First-principles data

EAM (force field) run on PdAu (space group R-3m), -3% biaxial strain in the (11-20) plane finished: atomic volume = 15.6 Å^3/atom
r2SCAN run on Pt3Ni3Cd2 (space group Pmmm, No. 47) finished: longitudinal acoustic velocity (polycrystalline average) = 4.337 km/s, polycrystalline shear wave velocity = 2.115 km/s, elastic Debye temperature θD = 290.0 K
r2SCAN run on Ir8Co (space group I4/mmm) finished: mean density of states in a window of roughly ±0.2 eV centred on EF = 0.944 states/eV per atom, Voigt–Reuss–Hill shear modulus = 224.8 GPa, Young's modulus E in the Hill approximation = 559.7 GPa, elastic modulus C11 = 689.8 GPa, elastic modulus C12 = 165.9 GPa, elastic modulus C13 = 244.2 GPa
HSE06+D3(BJ) run on CuAgIrBr6 (space group R3), -2.4% biaxial strain in the (0001) plane finished: calculated bandgap = 0.00 eV
PET-OMat-S (machine-learned potential) run on Ta3TiMn8In4 (space group Pm-3m) finished: atomic volume = 14.9 Å^3/atom
SevenNet-0 (machine-learned potential) run on BaNiSe2O8 (space group R-3, No. 148) finished: elastic modulus C44 = 23.37 GPa, Poisson's ratio from the Hill-averaged bulk and shear moduli = 0.285, longitudinal acoustic velocity (polycrystalline average) = 4.127 km/s, polycrystalline shear wave velocity = 2.264 km/s, elastic Debye temperature θD = 309.5 K
r²SCAN+rVV10 run on C16Cl8N2 (space group P-1, No. 2) finished: me* = 3.66 m_0
PET-OMAD-S (machine-learned potential) run on Y6As2Sb3Bi (space group C2/m) finished: Voigt–Reuss–Hill shear modulus = 38.13 GPa, Young's modulus E in the Hill approximation = 95.70 GPa, Poisson's ratio from the Hill-averaged bulk and shear moduli = 0.255, longitudinal acoustic velocity (polycrystalline average) = 4.255 km/s, polycrystalline shear wave velocity = 2.441 km/s, elastic Debye temperature θD = 268.4 K
Stillinger-Weber (force field) run on HgZnSeTe (space group Cc, No. 9) finished: min. optical phonon freq. at Γ (imag. as negative) = 62.90 cm⁻¹
SOGGA11 run on RuCo4Ga3 (space group P4/mmm) finished: mean density of states in a window of roughly ±0.2 eV centred on EF = 0.945 states/eV per atom, spin polarization P close to the Fermi level = 0.65 %, maximum local spin moment = 0.461 μ_B
PBEsol+D3(BJ) run on CaK2Se2 (space group P-3m1), +1.6% biaxial strain in the (10-10) plane, other dimensions held (remark: doubtful) finished: reciprocal of the direction-averaged inverse hole effective mass = 2.230 m_0
r2SCAN run on ZrSeTe (space group I212121, No. 24), -0.5% uniaxial strain along [010] finished: atomic volume = 37.9 Å^3/atom
PET-OMat-S (machine-learned potential) run on orthorhombic tridymite (silica) (space group C2221, No. 20) finished: atomic volume = 15.6 Å^3/atom [experiment: volume = 15.08 Å³/atom (diffraction)]
HSEsol run on D022 vanadium trialuminide, +3.6% shear strain between [100] and [001] finished: mean density of states in a window of roughly ±0.2 eV centred on EF = 0.118 states/eV per atom
PBEsol run on MgPb2ZnTe4 (space group R3m, No. 160) finished: ρ_calc = 5.709 g/cm^3, average nearest-neighbor distance = 2.840 Å, lattice constant a = 4.460 Å, c lattice constant = 102.8 Å, avg. NN distance at the Pb site (4 neighbors) = 3.116 Å
r2SCAN run on Ta3Pt2 (space group I4/mmm, No. 139), on the lattice of Ta3Au2 finished: mean density of states in a window of roughly ±0.2 eV centred on EF = 0.720 states/eV per atom